PET-MAD-S 1.6+D3(BJ) (machine-learned potential) run on AlB5N5P (Cm) finished: formation enthalpy = -1.03 eV per atom
PET-OMat-S (machine-learned potential) run on ordered In₀.₅Al₀.₅As (P3m1) finished: average volume per atom = 26.4 Å³ per atom
HSEsol run on CuScO2 (P63/mmc), on the lattice of CuInO2 finished: calculated direct band gap = 3.840 eV [expt.: unstrained CuScO2 (3-layer polytype, R-3m): optical gap = 3.88 eV (powder, UV-vis absorption spectra)]
PBEsol+D3 run on ordered In₀.₅Ga₀.₅Se, atomically thin sheet, on the lattice of InGaS2 (remark: doubtful) finished: CBM effective mass = 0.45 mₑ
WC run on LiNi (Pm3̄m) finished: average volume per atom = 10.5 Å³ per atom
WC run on LuInGa₂O₆ (Cm) finished: calculated bandgap energy = 1.62 eV
PET-OMAD-S (machine-learned potential) run on Hf5Zr2C7 (C2/m) finished: formation enthalpy = -0.99 eV per atom
PBEsol run on ordered Hf₀.₁₂₅Ti₀.₈₇₅Si (Pm), +1% uniaxial strain along [010] finished: calculated bandgap energy = 0.00 eV